Calculated properties

Task: estimate the r2SCAN+rVV10 result for BaSr2Pt3 in Cmcm.
Answer: net magnetic moment μ 0.00 μB per atom

Task: estimate the r²SCAN result for RbY(SO4)2 in P-3m1.
Answer: theoretical density 2.94 g/cc, formation energy with respect to competing phases 25 meV/atom and E_coh 5.04 eV atom⁻¹

Q: What does r²SCAN give for K5AlS4 in I222?
A: The net magnetic moment μ is 0.00 μB per atom.

Task: estimate the r2SCAN+rVV10 result for TlBi2CuSe4 in R3m.
Answer: formation energy -0.39 eV atom⁻¹

Q: What does r²SCAN give for SrB4O7 in Pmn21?
A: The shear modulus is 131 GPa and the E-modulus is 310 GPa.

Task: estimate the r2SCAN+rVV10 result for ZrSi2N4 in P-3m1.
Answer: V/N 11.0 Å³ per atom

Task: estimate the r²SCAN result for Li2Ba2P in R-3m.
Answer: V/N 33.7 Å³ per atom

Q: What does GGA-PBEsol give for MgZn2CdSe4 grown cation-first on Ga3InAs4 that is strained by +0.826%?
A: The absolute strain in the barrier layer is 0.118 %.

Q: What does r²SCAN give for LuMgHfN3 in Imm2?
A: The theoretical density is 9.74 g/cc, the formation energy with respect to competing phases is 32 meV/atom and the E_coh is 6.24 eV atom⁻¹.

Task: estimate the PET-MAD, by classical dynamics result for KPb3F7 in R3m (element: F, temperature: 800, vacancies: 0).
Answer: log10 of the F tracer diffusivity D* (or its upper limit) from 800 K MD simulations of the pristine crystal with a universal ML force field -4.61 cm²/s, base-10 logarithm of the fluorine ionic conductivity (or its upper limit) in the pristine crystal at 800 K from molecular dynamics with a universal interatomic potential 0.40 S/cm and F diffusion activation energy Ea (defect-free crystal, universal MLIP MD) 0.21 eV

Q: What does PET-MAD (on structures that it relaxed, not DFT) give for the (130) facet of GdPd in Cmcm?
A: The activation energy for dissociative chemisorption of N2(g) (ML potential energies and geometries) is 0.15 eV and the activation energy for N2* dissociation (ML potential energies and geometries) is 1.45 eV.

Q: What does r²SCAN give for Co3P4 in C2/m?
A: The V/N is 12.1 Å³ per atom.

Q: What does r²SCAN give for ScRuH in Pmma?
A: The V/N is 11.9 Å³ per atom.

Q: What does r2SCAN, with faces that a learned potential relaxed and DFT didn't give for Ag2CoO2 in P-3m1 (face: (0 0 1))?
A: The formation energy of a 5 nm nanoparticle from MLIP-relaxed slabs (no DFT relaxation) is -0.649 eV atom⁻¹.

Q: What does GGA-PBE give for PaIr3 in Pm-3m?
A: The V/N is 17.0 Å³ per atom.
Measurements on it find a volume of 16.57 Å³/atom (diffraction).

Q: What does RPBE give for the (111) facet of Cr23C6-type Co23B6?
A: The E_ads(N) from RPBE is -0.80 eV, the E_ads(O) from RPBE is -0.26 eV and the ΔE_N* − ΔE_O* (RPBE) is -0.53 eV.

Q: What does r²SCAN give for antiperovskite Li3OBr in Pm-3m?
A: The temperature derivative of the energy gap near 300 K at constant lattice parameters, from r2SCAN lattice dynamics is -0.508 meV/K.

Task: estimate the HSE result for SnO2 (tin dioxide) in Pnma.
Answer: computed minimum vertical gap between the valence and conduction bands 3.26 eV
Experiment gives SnO2 (P42/mnm) a band gap of 3.7 eV (n-type).

Q: What does r²SCAN give for double perovskite BYNO?
A: The theoretical density is 6.06 g/cc, the formation energy with respect to competing phases is -68 meV/atom and the E_coh is 6.56 eV atom⁻¹.
In the lab, Ba2YNbO6 (Fm-3m) shows a density of 6.11 g/cm³.

Q: What does r²SCAN give for ErZrRu2 in Fm-3m (remark: 4f moments left out)?
A: The net magnetic moment μ is 0.00 μB per atom.

Q: What does PBE-D3 give for zeolitic SiO2 (framework type ITW, 0 bridging CF2 units)?
A: The stiffness under uniform strain is 14.9 GPa, the ε_static is 3.41 and the H2O binding energy is 35.1 kJ mol⁻¹.

Task: estimate the r2SCAN+rVV10 result for Cu3PS4 in P63mc.
Answer: formation energy -0.36 eV atom⁻¹

Q: What does BEEF-vdW give for Y2Ni2Sn in Immm?
A: The V/N is 20.4 Å³ per atom.

Task: estimate the r²SCAN result for the (331) facet of ZrCuAu2 in Fm-3m.
Answer: electron work function 4.36 eV

Q: What does RPBE give for the (11-21) surface of ScRhAs in P-62m?
A: The RPBE dissociative adsorption energy of CH4 (adjacent fragments) is 0.23 eV.

Task: estimate the r²SCAN result for NdSBr in P2_1/c.
Answer: formation energy -2.33 eV atom⁻¹

Q: What does GGA-PBE give for the (211) facet of PtIn2 in I4/mcm?
A: The E_surf is 0.66 J m⁻².

Task: estimate the r2SCAN+rVV10 result for Ba2GeS4 in P2_1/m.
Answer: V/N 27.3 Å³ per atom
When Ba2GeS4 (Pnma) is measured, the volume is 26.92 Å³/atom (diffraction).

Task: estimate the HSE06+D3 result for BiCl3 (bismuth chloride) in Cmcm.
Answer: computed minimum vertical gap between the valence and conduction bands 3.93 eV and theoretical density 5.37 g/cc
Experimentally, BiCl3 (Pna21) has a density of 4.75 g/cm³ (given as specific gravity).

Q: What does r2SCAN+rVV10 give for ScO(OH) (scandium oxyhydroxide) in Pnma?
A: The V/N is 10.5 Å³ per atom.

Q: What does r2SCAN+rVV10 give for ZnBeO2 in Pna2_1?
A: The net magnetic moment μ is 0.00 μB per atom.

Q: What does GGA-PBE give for Ba4La2Bi3 in Fmmm?
A: The theoretical density is 6.37 g/cc, the E_coh is 3.39 eV atom⁻¹ and the electronic DOS g(EF) is 0.91 per eV per atom.